First-principles data

At the SevenNet-l3i5 (machine-learned potential) level, HfZrCoNi3Si4 [P2, no. 3] shows an E_f of -0.8 eV per atom.

At the r2SCAN+rVV10 level, a sheet of ZrTiP2Cl2 [Pm] (2 layers) (remark: doubtful) shows a VBM depth below vacuum of 6.7 eV.

As measured, the (110) surface of K (Im-3m) has a work function of 2.39 eV (single crystal, (110) face). At the DFT (r2SCAN) level, a (110)-oriented body-centered cubic K surface (11.2-Å-thick slab) shows a vacuum work function of 2.4 eV.

At the DFT-PBEsol level, Al3As2Sb [I-4m2, no. 119] shows a cell length a of 4.128 Å, a c-axis lattice parameter of 17.49 Å, a density ρ of 3.929 g/cm³, a mean nearest-neighbour distance of 2.505 Å and an average distance d_avg from Sb to the 4 nearest atoms of 2.619 Å.

At the DFT-PBEsol level, a neutral vacancy on the Al sublattice (site 2 of 2) in ordered Ga0.75Al0.25As [Pm, no. 6] (32-atom supercell, referenced to the pure elements) (remark: doubtful) shows a ΔEf of 3.4 eV.

At the PET-MAD-S 1.6 (machine-learned potential) level, a neutral Li interstitial defect in orthorhombic PdSe2 [Pbca, no. 61] (Se-rich case, periodic cell with 24 atoms) (remark: doubtful: it includes the strain energy of another functional's geometry) shows a ΔEf of -0.5 eV.

At the TPSS level, the (001) surface of galena (PbS) [Fm-3m] (17.7 Å film) (remark: doubtful: it includes the strain energy of another functional's geometry) shows a surface energy per unit area of 0.2 J m-2.

In the lab, Co (Fm-3m) shows a Young's modulus of 199.7 GPa (β (fcc), 298 K), a C11 of 225 GPa (298 K) and a C12 of 160 GPa (298 K). In the lab, Co (P63/mmc) shows a shear modulus of 76.532 GPa. According to DFT-PBE, Co [Fm-3m] has a density of states within about 0.4 eV of the Fermi energy of 1.130 states/eV per atom, a near-EF spin polarization of -68.39 %, a Voigt–Reuss–Hill shear modulus of 105.1 GPa, an isotropic Young's modulus in the Voigt–Reuss–Hill (VRH) scheme of 272.1 GPa, an elastic stiffness c11 of 302.1 GPa and an elastic stiffness c12 of 178.8 GPa.

At the DFT (LDA) level, Ba substituting for Rb in RbCl [R-3m] (under +1% of biaxial strain in the (111) plane, 25% Ba) (remark: doubtful) shows a cell spin magnetic moment of 0.010 Bohr magnetons and a largest local magnetic moment (spin contribution) of 0.006 Bohr magnetons.

According to optB88-vdW, a (11-20)-oriented Ge3C surface [P3m1, no. 156] (7.3-Å-thick slab) has a VBM depth below vacuum of 4.7 eV.

According to DFT-PBEsol, a (100)-oriented ordered CdSe0.5Te0.5 surface [Pmn2_1, no. 31] (4.4-Å-thick slab) has a surface energy per unit area of 0.2 J m-2.

At the DFT-PBE level, the (001) surface of AgO [P21/c] (5.4 Å film) shows a vacuum work function of 6.1 eV.

At the DFT (LDA) level, Co3NiSi2 [P2_1/m, no. 11] shows a mean atomic volume of 10 Å³ per atom.

According to PET-MAD-S 1.6 (machine-learned potential), PbSiS3 [R3c, no. 161] has a Voigt–Reuss–Hill shear modulus of 5.88 GPa, an isotropic Young's modulus in the Voigt–Reuss–Hill (VRH) scheme of 16.24 GPa, an elastic stiffness c11 of 49.00 GPa, an elastic stiffness c12 of 21.06 GPa, an elastic stiffness c13 of 15.63 GPa and an elastic stiffness c33 of 22.45 GPa.

At the PBE+D3(BJ) level, the (11-20) surface of InBP2 [P3m1] (7.3 Å film) shows a VBM depth below vacuum of 4.8 eV.

According to DFT-PBEsol, Nb6AlSb [Pm-3, no. 200] (remark: doubtful) has a density of states within about 0.4 eV of the Fermi energy of 1.039 states/eV per atom.

Experiment gives NaBiS2 (alloy, Fm-3m) a band gap of 1.4 eV (nanostructure, optical absorption). At the revPBE level, NaBiS2 [R-3m] shows a calculated band gap of 1.5 eV.

According to r2SCAN+rVV10, a neutral Ta vacancy in TaNbN2 [Imm2] (32-atom cell, from the pure elements) (remark: doubtful: it includes the strain energy of another functional's geometry) has a ΔEf of 4.1 eV.

At the PBE+D3(BJ) level, a 2D sheet of 3R-MoSSe (2 monolayers) (remark: doubtful) shows an electron affinity of 4.8 eV.

At the DFT-PBE level, Au2CuSn3 [P-3m1, no. 164] shows a density of states within about 0.4 eV of the Fermi energy of 0.323 states/eV per atom.

In the lab, MoS2 (P63/mmc) shows an electron affinity of 4 eV. At the DFT (LDA) level, a sheet of 3R-MoS2 [R3m] (3 layers) (remark: doubtful) shows an electron affinity of 4.4 eV.

According to PET-OMat-S (machine-learned potential), Ti3Cr2N5 [C2/m, no. 12] has a mean atomic volume of 9 Å³ per atom.

At the optB86b-vdW level, ordered Sc0.5In0.5N [I4_1/amd, no. 141] shows an electron effective mass m* of 0.21 mₑ.

According to DFT-PBEsol, a (0001)-oriented beta-Ge3N4 surface (7.8-Å-thick slab) (remark: doubtful: it includes the strain energy of another functional's geometry) has a surface energy per unit area of 2.1 J m-2.

According to DFT-PBEsol, ordered Cs0.5K0.5YCdN2 [I-42m, no. 121] has a B0 of 43 GPa.

According to DFT (LDA), a neutral vacancy on the O sublattice (next to 1 Ge, 1 Hf and 1 Si) in HfGe2SiO8 [P2, no. 3] (24-atom supercell) has a calculated widest band gap in the vicinity of the Fermi level of 1.524 eV and a calculated energy separation between the highest filled and lowest empty states of 1.524 eV.

According to PET-OMAD-S+D3(BJ) (machine-learned potential), InSbSeTe2 [R3m, no. 160] has an elastic stiffness c44 of 17.66 GPa and a ν (Hill average) of 0.350.

At the MACE-MPA-0 (machine-learned potential) level, HfNbZrTiO8 [I-4] (remark: doubtful: the cell and its end members may not have kept one structure) shows a mixing energy relative to Hf2ZrTiO8 and Nb2ZrTiO8 in the I-42m structure of -29.62 meV per atom.

At the DFT (r2SCAN) level, a 2D sheet of In3Al2GaS3Se3 (remark: doubtful) shows a VBM depth below vacuum of 5.9 eV.

At the PBE+U level, a (11-20)-oriented ordered Mg0.5Zn0.5S0.5Se0.5 surface [P3m1, no. 156] (10.1-Å-thick slab) shows an electron affinity of 3.5 eV.

Experiment gives GaAs0.75P0.25 (alloy, F-43m) a band gap of 1.72 eV (film, photoluminescence). According to DFT (LDA), ordered GaAs0.75P0.25 [P-43m, no. 215] has a calculated band gap of 0.7 eV.

According to rev-vdW-DF2, TaWTe4 [P-6m2] has an E_f of -0.2 eV per atom.